Calculated properties

crystal, symmetry, case, theory, remark, result, measured
Zr2CN, P4/mmm, P4/mmm order with 22% unlike pairs, GGA-PBEsol, -, "near-Fermi-level density of states (DOS, window half-width ≈ 0.4 eV) 0.260 states/eV per atom", -
W2Se3S, -, "free-standing 2D crystal, in-plane ε_xx = ε_yy = +2.4%", HSE06@PBE, -, theoretical min. direct gap 1.856 eV, -
ScSbO4, P-4m2, -, GGA-PBEsol, -, density 5.934 g/cm3; mean distance to the closest neighbouring atom 2.035 Å; cell parameter a 3.514 Å; unit-cell parameter c 5.227 Å; average of the 4 shortest interatomic distances from the Sb site 2.013 Å, -
hafnium zirconium niobium oxide Hf2ZrNbO8, No. 115, uniaxial strain ε = +1.5% along [110], GGA-PBE, "doubtful: the average over energy may be far from the value at the Fermi level itself, and can even change the other way", "near-Fermi-level density of states (DOS, window half-width ≈ 0.4 eV) 0.259 states/eV per atom", -
BiSbBr6, -, free-standing 2D crystal, WC, -, theoretical band gap E_g 2.61 eV, -
B5Sb3As2, Imm2, -, PET-OMat-S (machine-learned potential), -, G_H 90.73 GPa; VRH-averaged elastic modulus E 211.7 GPa; Poisson's ratio (Voigt–Reuss–Hill average) 0.167; empirical Vickers hardness estimate 13.70 GPa; polycrystalline longitudinal sound velocity 6.304 km/s; isotropic aggregate V_S 3.987 km/s, -
GeSnO3, No. 38, -, HSEsol, -, theoretical band gap E_g 2.05 eV, -
body-centered cubic V, -, -, PET-OMAD-S (machine-learned potential), -, volume per atom 12.9 Å^3/atom, volume 13.73 Å³/atom (diffraction)
titanium tantalum niobium carbide TiTaNbC3, No. 164, "P-3m1-ordered, unlike-pair fraction 33%", SevenNet-l3i5 (machine-learned potential), -, E_form -0.71 eV per atom, -
scandium yttrium aluminum nitride ScY2AlN4, No. 111, -, GGA-PBEsol, doubtful: it includes the strain energy of another functional's geometry, E_form -1.45 eV per atom, -
Zn2TeSe, No. 115, -, PET-MAD-S 1.6 (machine-learned potential), -, volume per atom 25.5 Å^3/atom, -
β-quartz GeO2, P6222, -, CHGNet 0.3.0 (machine-learned potential), -, volume per atom 16.8 Å^3/atom, GeO2 (P42/mnm): volume 9.20 Å³/atom (diffraction)
AsB3O6, No. 5, -, SevenNet-l3i5 (machine-learned potential), -, volume per atom 11.3 Å^3/atom, -
MgSiN2, No. 166, -, GGA-PBE, -, cell parameter a 2.849 Å; unit-cell parameter c 14.67 Å; density 3.884 g/cm3; mean distance to the closest neighbouring atom 1.998 Å, "a = 2.838, c = 14.558 Å (powder); MgSiN2 (Pna21): density 3140 kg/m³ (ceramic, 300 K)"
Fe2Sn, Cmmm, -, r²SCAN, -, net magnetic moment μ 0.00 μ_B/atom, -
intermetallic TiPd5, No. 216, -, EAM (force field), -, K_0 163 GPa, -
intermetallic TaNbRu2, No. 123, "-3.6% biaxial strain parallel to (001), zero out-of-plane strain", PET-OMat-S (machine-learned potential), -, lowest zone-centre optic mode frequency (negative when imaginary) 114.9 cm-1, -
Sb2Se3, -, free-standing 2D crystal, PET-OMat-S (machine-learned potential), -, average two-dimensional elastic modulus E_2D 50.51 N/m, -
scandium gallium aluminum nitride Sc2GaAl3N6, No. 8, -, DFT-LDA, -, m_e* 0.30 m₀, -
titanium tungsten vanadium nitride TiWVN3, No. 44, -, DFT-LDA, doubtful: it includes the strain energy of another functional's geometry, E_form -1.27 eV per atom, -
CdNiF4, P4/mmm, -, MACE-MPA-0 (machine-learned potential), not the ground state, highest Γ-point phonon frequency of the simulation cell 454.0 cm-1, -
gallium nitride GaN, No. 194, 10 GPa, PET-OMAD-S (machine-learned potential), -, lowest zone-centre optic mode frequency (negative when imaginary) -308.1 cm-1, -
ruthenium nickel germanide RuNiGe2, No. 4, "(010) biaxial strain, ε = -3%", GGA-PBE, -, volume per atom 13.6 Å^3/atom, -
LiSbO2, No. 166, -, GGA-PBE, -, hole effective mass m_h* harmonically averaged over directions 1.179 m₀; single-crystal elastic constant C11 143.9 GPa; single-crystal elastic constant C12 69.81 GPa; single-crystal elastic constant C13 38.97 GPa; single-crystal elastic constant C33 109.1 GPa, -
Ga4As3Bi, No. 25, -, r²SCAN, -, volume per atom 24.8 Å^3/atom, -
gamma-MgH2, Pbcn, -2% biaxial strain in the (001) plane, GGA-PBE, without LO-TO splitting, highest optical phonon frequency at Γ 1499 cm-1, -
MnFe2Ni3, P2/m, -, GGA-PBE, -, E_form -0.03 eV per atom, -
Ca3V2O5F2, No. 139, -, PBE+U, -, volume per atom 13.0 Å^3/atom, -
SiGe3C4, No. 215, uniaxial strain ε = +2% along [001], GW (G0W0@PBE), -, theoretical min. direct gap 2.280 eV, -
BiSbSTe2, -, "free-standing 2D crystal, in-plane ε_xx = ε_yy = +1%", HSE, -, theoretical min. direct gap 1.395 eV, -
tin zirconium titanium oxide Sn2ZrTiO6, No. 225, -, MACE-MPA-0 (machine-learned potential), -, E_form -2.38 eV per atom, -
intermetallic Pt3NiAl4, No. 146, -, GGA-PBEsol, -, volume per atom 13.9 Å^3/atom, -